DFT results

| crystal | space group | system | functional | remark | result | observed |
|---|---|---|---|---|---|---|
| CdSn2ZnO4 | Imm2 | at 6 GPa | rev-vdW-DF2 | - | calculated band gap E_g 0.19 eV | - |
| Ba2Cu2LaO7Tl | Pmm2 | uniaxial strain ε = +0.5% along [001] | r2SCAN | - | calculated band gap E_g 0.00 eV | - |
| Pb2SnTiO6 | P4/mmm | - | PBEsol | - | lattice parameter a 4.008 Å; c-axis length 7.961 Å; theoretical density 8.788 g/cm3; nearest-neighbor distance averaged over all atoms 2.130 Å; shortest Pb nearest-neighbor distance 2.768 Å | - |
| B2NP | P3m1 | - | BLYP | - | atomic volume 9.1 Å^3/atom | - |
| MoW3 | R-3m | -1% (0001) biaxial strain | r2SCAN | - | out-of-plane strain ε_⊥ for the (0001) orientation 0.893 % | - |
| AlB2Mn2 MAB phase | Cmmm | uniaxial strain ε = -1.2% along [100] | PBE | - | density of states N(E) averaged over approximately E_F ± 0.2 eV 0.500 states/eV per atom; spin polarization near E_F 36.38 %; largest local spin magnetic moment μ_spin 0.442 Bohr magnetons; strain-induced change in total energy 1.468 meV per atom; uniaxial stress (tension positive) -4.150 GPa | unstrained AlB2Mn2 (Cmmm): ordered moment = 0.71 μB (for Mn, 1.6 K, neutron powder diffraction) |
| α-MnS | Fm-3m | lattice parameters set to MnSe values | PBE | - | net magnetic moment μ 2.46 μ_B/atom | - |
| MgO2Zn | P3m1 | external pressure of 7.5 GPa | PBE+D3 | - | calculated band gap E_g 1.81 eV | Mg0.5Zn0.5O (alloy): band gap = 4.5 eV (film) |
| InWO3 | Pm-3m | +1.5% uniaxial strain along [001] | PBE+rVV10L | - | atomic volume 12.9 Å^3/atom | - |
| O6SnSrTi2 | Fm-3m | - | r2SCAN | - | formation energy -2.95 eV/atom | - |
| InBeN | P21/c | - | PET-MAD-S 1.6 (machine-learned potential) | - | formation energy -0.47 eV/atom | - |
| hexagonal B2V | - | -3% (0001) biaxial strain | MACE-MPA-0 (machine-learned potential) | without LO-TO splitting | highest Γ-point phonon frequency 1004 cm^-1 | - |
| Cu2TiWO6 | R3 | - | HSE06 | - | calculated band gap E_g 1.40 eV | - |
| AlInNa2O12Si4 | C2 | +2.4% (001) biaxial strain | PBE0@PBE | - | calculated smallest direct gap 6.672 eV | - |
| Ge2MoNi3Si2 | Pm | - | PBE | - | atomic volume 13.9 Å^3/atom | - |
| AlGaIn2O6 | Cm | - | PBE | - | calculated smallest direct gap 2.056 eV | - |
| N2ScY | C2/m | - | PET-OMAD-S (machine-learned potential) | - | bulk modulus 171 GPa | - |
| monoclinic O3W | P21/c | ε_biax = +2.4% in the (100) plane, all other strains zero | MACE-MPA-0 (machine-learned potential) | doubtful | strain-induced change in total energy 11.68 meV per atom; mean in-plane stress σ_∥ (positive = tensile) 5.715 GPa | - |
| chalcopyrite ZnSiAs2 | I-42d | -3% biaxial strain in the (100) plane | PBEsol | doubtful | average ε_∞ 12.85; orientationally averaged refractive index in the long-wavelength limit 3.584 | unstrained ZnSiAs2 (I-42d): electronic permittivity = 10.475 (along c), refractive index = 3.1 (experimental value quoted from a compilation) |
| MgTe6Zn5 | R3 | - | HSE06@PBE | - | calculated band gap E_g 2.22 eV | - |
| MnNBr | P-6m2 | at 4 GPa | rVV10 | not the ground state | (V − V_0)/V_0 -8.452 % | - |
| GeIn2O7Si | Cm | - | PBEsol | doubtful | lattice parameter a 6.520 Å | - |
| AlGa2O12P3 | C2 | uniaxial strain ε = +1% along [010] | PBE | - | strain-induced change in total energy 0.101 meV per atom; uniaxial stress (tension positive) 0.532 GPa | - |
| CuMgP | Pnma | ε_biax = +2% in the (100) plane, all other strains zero | PBEsol | without LO-TO splitting | highest Γ-point phonon frequency 321 cm^-1 | - |